Q: What does DFT-PBEsol give for trigonal HfMoGaC (P3̄m1) (remark: without LO-TO splitting)?
A: The highest-frequency Γ mode without LO–TO splitting is 633 1/cm.

Q: What does DFT-PBEsol give for trigonal LaInSi₂ (P3̄m1) (biaxially strained by -4.5% in the (112̄0) plane) (remark: without LO-TO splitting)?
A: The highest-frequency Γ mode without LO–TO splitting is 364 1/cm.

Task: estimate the DFT-HSE06 result for CuAl2-type In2Cu (I4/mcm) (remark: without LO-TO splitting).
Answer: highest-frequency Γ mode without LO–TO splitting 168 1/cm

Task: estimate the MACE-MPA-0 (machine-learned potential) result for Zr3V3C5N (P4/mmm) (remark: without LO-TO splitting).
Answer: highest-frequency Γ mode without LO–TO splitting 684 1/cm

Q: What does Hartree-Fock give for spinel Ge₃N₄ (uniaxially strained by -2% along [001]) (remark: without LO-TO splitting)?
A: The highest-frequency Γ mode without LO–TO splitting is 991 1/cm.
Experiment gives unstrained Ge3N4 (Fd-3m) a highest zone-centre phonon of 856 cm⁻¹ (powder, Raman spectroscopy).

Q: What does DFT-PBEsol give for hexagonal CaAu₂Ga₃ (P6/mmm) (remark: without LO-TO splitting)?
A: The highest-frequency Γ mode without LO–TO splitting is 238 1/cm.

Task: estimate the PET-MAD-S 1.6 (machine-learned potential) result for monoclinic Ta₃Nb₃As₃Sb₂P (C2) (pressure: 4 GPa) (remark: without LO-TO splitting).
Answer: highest-frequency Γ mode without LO–TO splitting 357 1/cm

Q: What does rVV10 give for trigonal TaSnSSe₃ (P3m1) (under +4.5% shear between [112̄0] and [11̄00]) (remark: without LO-TO splitting)?
A: The highest-frequency Γ mode without LO–TO splitting is 302 1/cm.

Q: What does DFT-r2SCAN give for cubic TaIrSi (F4̄3m) (biaxially strained by -1.5% in the (001) plane) (remark: without LO-TO splitting)?
A: The highest-frequency Γ mode without LO–TO splitting is 302 1/cm.

Q: What does MACE-MPA-0 (machine-learned potential) give for hexagonal MgV₄AlC₂ (P6̄m2) (remark: without LO-TO splitting)?
A: The highest-frequency Γ mode without LO–TO splitting is 578 1/cm.

Task: estimate the vdW-DF3-opt2 result for AuAg3 (I4/mmm) (-3% biaxial strain in the (001) plane) (remark: without LO-TO splitting).
Answer: highest-frequency Γ mode without LO–TO splitting 165 1/cm

Task: estimate the SevenNet-l3i5 (machine-learned potential) result for Li3LaSb2 (P-3m1) (on the lattice of Li3LaBi2) (remark: without LO-TO splitting).
Answer: highest-frequency Γ mode without LO–TO splitting 318 1/cm

Q: What does DFT-r2SCAN give for trigonal MgPb₂Se₃ (P3̄m1) (remark: without LO-TO splitting)?
A: The highest-frequency Γ mode without LO–TO splitting is 230 1/cm.

Task: estimate the SevenNet-l3i5 (machine-learned potential) result for Sc2PbSnO6 (R3) (+3% biaxial strain in the (0001) plane, other dimensions held) (remark: without LO-TO splitting).
Answer: highest-frequency Γ mode without LO–TO splitting 573 1/cm

Q: What does DFT-PBEsol give for AgAlSiS4 (I-4) (remark: without LO-TO splitting)?
A: The highest-frequency Γ mode without LO–TO splitting is 518 1/cm.

Task: estimate the PET-OMat-S (machine-learned potential) result for tetragonal W₂P (I4/mcm) (in the W₂B lattice) (remark: without LO-TO splitting).
Answer: highest-frequency Γ mode without LO–TO splitting 515 1/cm

Q: What does MACE-MPA-0 (machine-learned potential) give for tetragonal NbPt₄ (I4/m) (remark: without LO-TO splitting)?
A: The highest-frequency Γ mode without LO–TO splitting is 150 1/cm.

Q: What does MACE-MPA-0 (machine-learned potential) give for rhombohedral AgInTe₂ (R3m) (remark: without LO-TO splitting)?
A: The highest-frequency Γ mode without LO–TO splitting is 173 1/cm.
Experiment gives AgInTe2 (I-42d) a highest zone-centre phonon of 168 cm⁻¹ (far-infrared reflectivity).

Q: What does DFT-PBEsol give for Sr2RuRhSi2 (P-4m2) (remark: without LO-TO splitting)?
A: The highest-frequency Γ mode without LO–TO splitting is 364 1/cm.

Q: What does DFT-PBEsol give for cubic YScIrNi (F4̄3m) (remark: without LO-TO splitting)?
A: The highest-frequency Γ mode without LO–TO splitting is 233 1/cm.

Task: estimate the r2SCAN+D3(BJ) result for triclinic CuC₂N₂Te₂ (P1̄) (remark: without LO-TO splitting).
Answer: highest-frequency Γ mode without LO–TO splitting 2170 1/cm

Task: estimate the PET-OMat-S (machine-learned potential) result for tetragonal CaWO₄ (remark: without LO-TO splitting).
Answer: highest-frequency Γ mode without LO–TO splitting 855 1/cm
In experiments on it, the highest zone-centre phonon is 910 cm⁻¹ (spontaneous Raman).

Task: estimate the DFT-r2SCAN result for AgPb2Br5 (C2/c) (at 1 GPa) (remark: without LO-TO splitting).
Answer: highest-frequency Γ mode without LO–TO splitting 139 1/cm

Task: estimate the EAM (force field) result for tetragonal TiAgAl₅ (P4/mmm) (remark: without LO-TO splitting).
Answer: highest-frequency Γ mode without LO–TO splitting 289 1/cm

Task: estimate the DFT-r2SCAN result for monoclinic Nb₂Se₅ (C2/m) (remark: doubtful: it relaxed to a cell whose proportions differ from the given one's by over 8%; without LO-TO splitting).
Answer: highest-frequency Γ mode without LO–TO splitting 393 1/cm

Task: estimate the PET-OMat-S (machine-learned potential) result for monoclinic Ca₄TeSI₂ (P2/m) (in the Ba₄TeSI₂ lattice) (remark: without LO-TO splitting).
Answer: highest-frequency Γ mode without LO–TO splitting 175 1/cm

Task: estimate the DFT-r2SCAN result for 10H-ZnS (biaxially strained by -0.75% in the (112̄0) plane) (remark: without LO-TO splitting).
Answer: highest-frequency Γ mode without LO–TO splitting 346 1/cm
In experiments on unstrained ZnS (F-43m), the highest zone-centre phonon is 278 cm⁻¹ (at 16 K, by Raman scattering).

Q: What does DFT-r2SCAN give for B19 TiPd (under +2.25% shear between [001] and [100]) (remark: without LO-TO splitting)?
A: The highest-frequency Γ mode without LO–TO splitting is 246 1/cm.

Task: estimate the DFT-HSE06 result for PbV2O6 (C2/m) (remark: without LO-TO splitting).
Answer: highest-frequency Γ mode without LO–TO splitting 1027 1/cm

Task: estimate the SevenNet-l3i5 (machine-learned potential) result for Ta5V (Cmmm) (remark: without LO-TO splitting).
Answer: highest-frequency Γ mode without LO–TO splitting 204 1/cm

Q: What does GFN1-xTB (tight binding) give for 2H-NbS₂ (under +6.75% shear between [11̄00] and [0001]) (remark: without LO-TO splitting)?
A: The highest-frequency Γ mode without LO–TO splitting is 358 1/cm.
Measurements on unstrained NbS2 (3-layer polytype, R3m) find a highest zone-centre phonon of 450 cm⁻¹ (Raman spectroscopy).

Task: estimate the PET-OMat-S (machine-learned potential) result for tetragonal In₂SnS (I4̄2d) (biaxially strained by -1.5% in the (001) plane) (remark: without LO-TO splitting).
Answer: highest-frequency Γ mode without LO–TO splitting 209 1/cm